Calculated properties

## GaB4P4Sb [Imm2, No. 44]
r2SCAN results
remark: without LO-TO splitting
highest optical phonon frequency at Γ: 735 cm-1

## ordered Ba0.25Ca0.75S [P4/mmm, No. 123]
PBEsol results
remark: without LO-TO splitting
highest optical phonon frequency at Γ: 289 cm-1

## Al4InP3As2 [Imm2, No. 44]
r2SCAN results
minimum optical phonon frequency ω_min at the Γ point (imaginary modes negative): 70.14 cm-1

## ScPt5P [P4/mmm]
PET-OMat-S (machine-learned potential) results
bulk elastic modulus: 201 GPa

## Cd2CaCs2Se4 [C2/m, No. 12], -1% biaxial strain in the (010) plane
PBEsol results
minimum optical phonon frequency ω_min at the Γ point (imaginary modes negative): 44.26 cm-1
mean high-frequency relative permittivity: 5.479
directionally averaged long-wavelength refractive index: 2.341

## TiHf3C2N2 [P-6m2, No. 187]
r²SCAN+rVV10 results
density of states within about 0.2 eV of the Fermi energy: 0.277 states/eV per atom

## BiInO3 [Pna21], +0.5% biaxial strain in the (010) plane
HSE06 results
a: 5.966 Å
lattice parameter b: 5.584 Å
lattice parameter c: 8.563 Å
mass per unit volume: 8.657 g/cm³
average nearest-neighbor distance ⟨d_NN⟩: 2.143 Å
shortest Bi–neighbor distance in the first coordination shell: 2.145 Å
measured: BiInO3 (Pna21): a = 5.955, b = 5.602, c = 8.386 Å (diffraction, on the paper's own axes)

## zircon-type lutetium orthovanadate, +1.6% biaxial strain in the (001) plane
HSE06 results
theoretical electronic band gap: 4.61 eV
measured: unstrained LuVO4 (I41/amd): band gap 3.8 eV (single crystal)